Computed values

With HSE06, we obtain for a cobalt-for-platinum substitution in CaPtIn$_{5}$ (space group P4/mmm, #123) (1 out of 4) an electronic DOS in a window of about ±0.4 eV centered on the Fermi energy of 0.291 states/eV per atom.
With r2SCAN+SOC, we obtain for Nb8RuAl3C4 (space group Imm2) an electronic DOS in a window of about ±0.4 eV centered on the Fermi energy of 0.388 states/eV per atom.
Calculations on the (110) surface plane of stetindite (cerium(IV) silicate) (film thickness 9.9 Å) with mTASK yield an E$_{vac}$ − E$_{CBM}$ of 5.30 eV.
With rMS-RPBEl, we obtain for the (001) surface of Ba3AuAg3 (space group C2/m) (15.9 Å film) an electronic DOS in a window of about ±0.2 eV centered on the Fermi energy of 0.578 states/eV per atom.
Calculations on a silicon-for-germanium substitution (site 1 of 2) in CuGe$_{2}$As$_{3}$ (space group Cc, #9) (1 out of 12) with HSE06 (remark: doubtful: the cell isn't fully relaxed) yield a substitution energy E$_{sub}$ of -0.13 eV.
Calculations on 3R-copper aluminum oxide with HSE06 yield an average volume per atom of 10.0 Å³ per atom. In the lab, it shows a volume of 10.04 Å³/atom (diffraction).
With r2SCAN+SOC, we obtain for a neutral Al vacancy (site 1 of 8) in TiW2MoAl12 (space group Pmm2) (32-atom cell) an electronic DOS in a window of about ±0.4 eV centered on the Fermi energy of 0.190 states/eV per atom.
With r²SCAN, we obtain for a rhodium-for-cobalt substitution in L12 TiCo$_{3}$ (1 out of 24) (remark: doubtful) an electronic DOS in a window of about ±0.4 eV centered on the Fermi energy of 0.728 states/eV per atom, a spin polarisation in the vicinity of the Fermi level of -86.08 %, a cell spin magnetic moment of 23.1 μ_B and a maximum local spin moment of 1.469 μ_B.